According to PBEsol, CaCuCN in P4/nmm has a second-order elastic constant C33 of 300.1 GPa, a second-order elastic constant C44 of 71.47 GPa, a Hill-averaged Poisson ratio of 0.277, a polycrystalline longitudinal sound velocity of 6.918 km s⁻¹, an aggregate shear-wave velocity VS of 3.845 km s⁻¹ and a θD from the mean sound velocity of 568.6 K. According to HSE06, tetragonal SnCu4 in I4/m ((001) in-plane biaxial strain of +1.6%, no out-of-plane cell relaxation) (remark: without LO-TO splitting) has a top zone-centre optical mode of 177 cm^-1. At the PET-OMat-S (machine-learned potential) level, monoclinic AsTe2 in C2/m (+1.5% [001]/[010] shear strain) (remark: without LO-TO splitting) shows a top zone-centre optical mode of 207 cm^-1. According to HLE16, tetragonal InCuCd2S4 in I-42m has a calculated energy gap of 1.6 eV. According to PBEsol, orthorhombic TiAg2Rb2Se4 in C222 has a θD from the mean sound velocity of 178.0 K. According to r2SCAN, CsLiZnO2 in I-4m2 has a unit-cell parameter a of 3.569 angstrom, a cell length c of 11.93 angstrom, a theoretical density of 5.185 g/cm3, an average nearest-neighbor distance of 2.253 angstrom and an avg. distance from Cs to its 22 NNs of 3.456 angstrom. At the PBEsol level, rhombohedral Ta3C2 in R-3m shows a phonon-limited basal-plane resistivity at 300 K of 17.59 μΩ-cm, a c-axis electron-phonon resistivity at 300 K of 8.920 μΩ-cm, an electron-phonon mass enhancement parameter λ of 0.343 and an average distance an electron travels between collisions at 300 K of 10.11 nm. At the r2SCAN level, monoclinic Sn2Pb2SeSTe2 in Pm (remark: doubtful: the cells may differ in a second way, such as a distortion that only some of them made, so their differences needn't come from the stated change) shows a highest zone-center phonon frequency of the computed cell of 175.0 cm^-1. According to HSE06, Ca3W2P6 in I4/mmm has an electronic density of states near the Fermi level (within about 0.4 eV) of 0.426 states/eV per atom. According to r2SCAN, MgCd2Zn3S6 in P3m1 has a CBM effective mass of 0.20 m₀. According to LDA, orthorhombic TaHfNbC3 in Imm2 has an electronic density of states near the Fermi level (within about 0.2 eV) of 0.289 states/eV per atom. According to r2SCAN, Ag3AuSe2 in R32 (-1% uniaxial strain along [11-20]) has a V/N of 22 Å3/atom. Experiment gives unstrained Ag3AuSe2 (I4132) a volume of 20.52 Å³/atom (diffraction). At the MS1 level, tetragonal YIn2Si2 in I4/mmm shows a ΔEf of 0.0 eV atom⁻¹. According to SevenNet-l3i5+D3(BJ) (machine-learned potential), tetragonal Cd3Se2Te in I-4m2 has a V/N of 31 Å3/atom. According to HSE06+D3(BJ), monoclinic Th3S3H3IBr2 in Cm (remark: without LO-TO splitting) has a top zone-centre optical mode of 1226 cm^-1. At the PBEsol level, orthorhombic ZnCdMg2TeSe3 in Pmm2 shows a calculated energy gap of 1.3 eV.